First-principles data

LiCuAl₂O₄ [R-3m, no. 166], superlattice with 2/2 periodicity; SOGGA; heat of formation: -2.30 eV per atom
WCo₃Al₂ [P4/mmm, no. 123]; PBEsol+DMFT; largest persistent d-electron local moment in the paramagnet: 0.156 Bohr magnetons; largest unscreened (instantaneous) d-shell local moment: 1.402 Bohr magnetons; quasiparticle mass renormalisation: 1.359
Ca₂PdO₄ [Cmmm, no. 65]; DFT-HSE06; theoretical direct band gap: 3.210 eV; hole conductivity effective mass (directional harmonic mean): 1.553 m0
hexagonal CrSi₂, biaxially strained by -1% in the (0001) plane; DFT-HSE06; theoretical direct band gap: 1.685 eV [experiment: unstrained CrSi2 (P6222): smallest direct gap = 0.67 eV (optical absorption)]
Ba₂CdB₂O₆ [C2/m, no. 12]; DFT-r2SCAN; cell parameter a: 9.697 angstrom; unit-cell parameter b: 5.375 angstrom; c: 6.565 angstrom; ρ_calc: 5.582 g/cm3; average nearest-neighbour interatomic distance: 1.714 angstrom; β (conventional cell): 118.7 deg [experiment: a = 9.63 Å (on the paper's own axes)]
Bi₂O₂Se [I4/mmm, no. 139], shear strain of +3% between the [001] and [110] directions; PBE0; theoretical band gap E_g: 1.79 eV
ZrAl₂ [P6/mmm, no. 191]; vdW-DF-cx; DOS within ~0.4 eV of E_F: 0.477 states/eV per atom; highest Γ-point phonon frequency of the simulation cell: 415.3 cm-1
Al6As5Sb [P3m1], +3% biaxial strain in the (0001) plane; DFT-HSE06; theoretical direct band gap: 1.374 eV
Zr₂VAl₃ [R-3m, no. 166]; TM; DOS within ~0.2 eV of E_F: 0.886 states/eV per atom; spin polarization P close to the Fermi level: -8.34 %; maximum spin magnetic moment on a single atom: 0.571 Bohr magnetons
Al4Te3S [Cm]; TASK; hole conductivity effective mass (directional harmonic mean): 0.539 m0
FrRb3I4 [Cmmm]; PET-MAD-S 1.6 (machine-learned potential); bulk modulus K: 9 GPa
Ba₂Cu₂Cd₂S₅ [C2/m, no. 12]; DFT-r2SCAN; static ε_r: 14.5
Cr3Si-type Mo₃Si; OFR2 (remark: doubtful); DOS within ~0.2 eV of E_F: 0.490 states/eV per atom
Hf₃Ge₃N₈ [R-3m, no. 166]; SevenNet-0 (machine-learned potential); heat of formation: -0.75 eV per atom
In₂PbBr₂I₂ [C2/m, no. 12]; DFT-PBEsol (remark: without LO-TO splitting); ω_max(Γ): 116 cm-1
full-Heusler MnCo₂Si; SCAN; net magnetization: 1.25 μB/atom [experiment: saturation moment per atom = 1.23 μB (L2_1 Heusler)]